Calculated properties

HSE06 run on In2CS (space group I-42d) finished: calculated band gap = 1.45 eV
AMSET without the carriers' screening of phonons (r2SCAN's bands fitted to HSE06's, with spin-orbit coupling) run on B₂AsP (space group I-42d) finished: share of polar phonons in the pure crystal's scattering of electrons at 900 K = 22 %, ratio of the best axis's peak power factor with electrons at 900 K by AMSET to the worst axis's at that doping = 1.1, peak power factor with electrons at 900 K by AMSET along the best axis = 144.2 μW/(cm K²), conductivity with 10¹⁹ electrons per cm³ at 900 K by AMSET = 250 S/cm, mobility with 10¹⁹ electrons per cm³ at 900 K by AMSET = 156 cm²/(V s)
r2SCAN run on YPt₂In (space group P6₃/mmc) finished: volume = 20.2 Å³/atom
Ziman's formula (on r2SCAN's electron-phonon coupling, with PBEsol's spin-orbit correction) run on Y₄ThN₄ (space group I4/m) finished: rise of the phonon-limited resistivity with temperature at 300 K in r2SCAN, with any correction for spin-orbit coupling = 0.418 % per K
HSE06 run on Sr₂CuO₂Br (space group R-3m) finished: calculated band gap = 4.10 eV
r2SCAN run on ordered Mg₀.₁₂₅Cd₀.₈₇₅Se (space group F-43m) finished: electronic permittivity by r2SCAN = 6.12
r2SCAN run on (013)-oriented V₅AlC₂ surface (space group Immm) finished: work function = 3.90 eV
r2SCAN run on ZrCoSi (space group Pnma) finished: shear modulus = 96 GPa, Young's modulus = 241 GPa
r2SCAN+U run on Mg₂Mn₃O₈ (space group R-3m) finished: formation energy = -2.27 eV/atom
Boltzmann equation in r2SCAN run on Mg₂Zn₃SeS₄ (space group I-4m2) finished: share of the lattice thermal conductivity that is tunnelling between modes at 300 K by the Boltzmann equation in r2SCAN = 1.45 %, ratio of the best direction's lattice thermal conductivity to the worst's at 300 K by the Boltzmann equation in r2SCAN = 1.80, lattice thermal conductivity in its worst direction at 300 K by the Boltzmann equation in r2SCAN = 8.76 W/(m K), mean width of the phonons, as a share of their frequency, at 300 K by the Boltzmann equation in r2SCAN = 1.32 %, mean lattice thermal conductivity at 300 K by the Boltzmann equation in r2SCAN = 13.46 W/(m K), mean lattice thermal conductivity in r2SCAN at 300 K in grains of 20 nm = 3.3 W/(m K)
r2SCAN, with independent particles run on PuTa₂Ru₃ (space group P4/mmm) finished: film's extinction coefficient k at 193 nm = 2.83, film's refractive index n at 193 nm = 1.50, thickness for an optical density of 3 at 193 nm = 38 nm
r2SCAN run on InSb4Te7 (space group P-3m1) finished: formation energy = -0.17 eV/atom
r2SCAN run on SrTi(BO₃)₂ (space group R-3) finished: magnetic moment = 0.00 μB/atom
r2SCAN+U run on Li₅Ni₂O₂F₅ (space group I4/mmm) finished: density = 3.90 g/cm³, energy above competing phases = 32 meV/atom
r2SCAN+rVV10 run on 2H-WTe2 (space group P63/mmc) finished: volume = 25.7 Å³/atom
harmonic phonons (r2SCAN+U, with PBEsol+U's Born charges) run on MgVO3 (space group Cmcm) finished: lowest optical phonon at Γ (negative if imaginary) by r2SCAN+U = 93 cm⁻¹, highest phonon at Γ without the LO shift by r2SCAN+U = 993 cm⁻¹, lowest phonon among the waves that double the cell (negative if imaginary) by r2SCAN+U = 57 cm⁻¹, most imaginary phonon (negative, or 0 if there is none) by r2SCAN+U = 0 cm⁻¹, top of the phonon spectrum by r2SCAN+U = 1071 cm⁻¹, mean phonon frequency by r2SCAN+U = 415 cm⁻¹
r2SCAN+rVV10 run on BiPtTe (space group Pmn2₁) finished: formation energy = -0.35 eV/atom
HSE06 run on Cu₂ZnSiTe₄ (space group I-4) finished: calculated least direct gap = 1.48 eV [expt.: Cu2ZnSiTe4 (tetragonal, I-42m): band gap 1.47 eV]
r2SCAN+U run on CuMn₂O₆ (space group P-31m) finished: shear modulus = 76 GPa, Young's modulus = 199 GPa
a fit to the RPA's screening (on r2SCAN's bands) run on Al₂Si₂O₇ (space group C2/c) finished: inverse range of the screening = 1.44 Å⁻¹
HSE06 run on MoAs14O24 (space group P1) finished: magnetic moment = 0.00 μB/atom
r2SCAN run on HfTaTc₂ (space group Fm-3m) finished: formation energy = -0.56 eV/atom
r2SCAN run on Ba₂Cu(AsO₄)₂ (space group C2/m) finished: formation energy = -2.04 eV/atom
HSE06 run on KY₂CuS₄ (space group Cmcm) finished: volume = 22.9 Å³/atom [expt.: volume 22.50 Å³/atom (diffraction)]